Computed values

formula; symmetry; functional; volume [Å³ per atom]; experimental value
NiPtF6 (nickel platinum fluoride); No. 148; GGA-PBEsol; 11.9; volume = 12.00 Å³/atom (diffraction)